Computed values

According to PET-OMat-S (machine-learned potential), intermetallic Rh₃ZnGa₂ (space group P4/mmm) has an atomic volume of 13.9 A^3/atom. At the HSE06 hybrid DFT level, scandium lead hafnium oxide (Sc₂PbHfO₆) (space group R3) shows an elastic stiffness coefficient c33 of 210.8 GPa, an elastic stiffness coefficient c44 of 60.69 GPa, a ν_H of 0.309, a v_L (polycrystal) of 5.782 km/s, a shear sound speed (polycrystalline) of 3.040 km/s and an elastic Debye temperature θ_D of 430.4 K. At the r2SCAN meta-GGA level, intermetallic Hf₂ZrZn₃Al₆ (space group C2/m) shows an atomic volume of 16.5 A^3/atom. According to HSEsol, La2Ni (space group I4/mcm) has a theoretical energy gap of 0.00 eV. At the r2SCAN meta-GGA level, ordered Cd₀.₂₅Hg₀.₇₅S₀.₂₅Se₀.₅Te₀.₂₅ (space group Cm) shows a mean bond length at the Cd site for 4-fold coordination of 2.676 Å and a mean bond length at the Hg site for 4-fold coordination of 2.694 Å. According to r2SCAN meta-GGA, barium tungsten oxide (Ba₂WO₄) (space group I4/mmm) has a lowest optical phonon frequency at Γ (imaginary shown as negative) of 92.37 cm-1. According to DFT (PBEsol), 1T-palladium ditelluride has a unit-cell parameter a of 4.036 Å, a c of 5.085 Å, a crystal density of 8.373 g/cm³, a ⟨d_NN⟩ of 2.697 Å and a mean bond length at the Pd site for 6-fold coordination of 2.697 Å. Experimentally, it has a = 4.037, c = 5.126 Å (Cd(OH)2 type, 293 K, X-ray powder diffraction) and a density of 8.29 g/cm³ (CdI2 type, polycrystal). At the HSE06 hybrid DFT level, ordered Mg₀.₅Zn₀.₅S₀.₇₅Te₀.₂₅ (space group P3m1) (2 GPa) shows a unit-cell parameter a of 3.994 Å, a c of 13.22 Å, a crystal density of 3.665 g/cm³, a ⟨d_NN⟩ of 2.417 Å, a min. S–1NN distance of 2.326 Å and a distance from S to its farthest first-shell neighbor of 2.431 Å. According to PET-MAD-S 1.6 (machine-learned potential), SrPdTe (space group P-6m2) has a Voigt–Reuss–Hill shear modulus of 30.26 GPa, an isotropic Young's modulus in the Voigt–Reuss–Hill (VRH) scheme of 77.96 GPa, an elastic stiffness coefficient c11 of 131.4 GPa, an elastic stiffness coefficient c12 of 69.01 GPa, an elastic stiffness coefficient c13 of 24.15 GPa and an elastic stiffness coefficient c33 of 84.77 GPa. At the optB88-vdW level, Bi₂Sb₄O₈Se (space group P1̄) (at the lattice parameters of Bi₂Sb₄O₈S) shows a theoretical energy gap of 1.79 eV. According to PET-OMat-S (machine-learned potential), ordered Sr₂PBr₀.₅I₀.₅ (space group R3̄m) has an elastic stiffness coefficient c44 of 14.75 GPa, a ν_H of 0.248, a v_L (polycrystal) of 3.673 km/s, a shear sound speed (polycrystalline) of 2.126 km/s and an elastic Debye temperature θ_D of 217.2 K. At the DFT (PBEsol) level, hafnium tantalum nitride (HfTaN) (space group P3m1) (at the lattice parameters of HfZrN) shows an in-plane ρλ product of 31.04 10⁻¹⁶ Ω m² and an out-of-plane (c-axis) ρλ product of 22.28 10⁻¹⁶ Ω m². At the HSEsol level, Hf2CoN (space group Cmcm) (-0.8% uniaxial strain along [010]) shows a theoretical energy gap of 0.00 eV. At the r2SCAN meta-GGA level, ScInW2N6 (space group Pm) (remark: doubtful) shows a m_e* of 1.03 m0. According to AM05, intermetallic ZrRh₂Zn (space group Fm3̄m) has a theoretical energy gap of 0.00 eV. According to optB86b-vdW, magnesium yttrium rhodium silicide (Mg₃Y₃RhSi₂) (space group P6̄2m) has an electronic DOS in a window of about ±0.2 eV centered on the Fermi energy of 0.511 states/eV per atom. At the PET-OMat-S (machine-learned potential) level, copper niobium germanide (CuNbGe) (space group I4/mmm) shows a bulk modulus K of 154 GPa. At the r²SCAN+rVV10 level, hafnium tin platinum selenide (Hf₂SnPtSe₈) (space group P3m1) shows a formation enthalpy of -0.99 eV per atom. According to DFT-LDA, galena (lead(II) sulfide) (under uniaxial strain of -1.5% in the [110] direction) (remark: without LO-TO splitting) has a maximum zone-center phonon frequency (no LO-TO splitting) of 103 cm-1. Measurements on unstrained PbS (Fm-3m) find a highest zone-centre phonon of 65.04 cm⁻¹ (300 K, zone-centre TO phonon). According to DFT (PBEsol), tantalum niobium hafnium carbide (Ta₂Nb₃HfC₆) (space group P3m1) (at the lattice parameters of Ta₂Nb₃VC₆) has an electron-phonon resistivity at 300 K of 18.2 μΩ·cm. According to SevenNet-0 (machine-learned potential), magnesium platinum hydride (MgPtH₄) (space group Immm) (remark: doubtful: it relaxed to a cell whose proportions differ from the given one's by over 8%) has a Voigt–Reuss–Hill shear modulus of 13.63 GPa, an isotropic Young's modulus in the Voigt–Reuss–Hill (VRH) scheme of 36.18 GPa, a ν_H of 0.327, a v_L (polycrystal) of 3.120 km/s, a shear sound speed (polycrystalline) of 1.580 km/s and an elastic Debye temperature θ_D of 234.8 K. At the r2SCAN meta-GGA level, BaAuNaTeSe (space group P2) (under uniaxial strain of -2.4% in the [010] direction) shows a static relative permittivity of 11.2. At the HSE06 hybrid DFT level, tetragonal calcium tungsten oxide (under uniaxial strain of +1.5% in the [001] direction) shows an average strain perpendicular to the loading direction of -0.324 %. At the HSE06 hybrid DFT level, scheelite-type calcium molybdate (space group I4₁/a) (remark: without LO-TO splitting) shows a maximum zone-center phonon frequency (no LO-TO splitting) of 927 cm-1. Experiment gives it a highest zone-centre phonon of 879 cm⁻¹ (spontaneous Raman).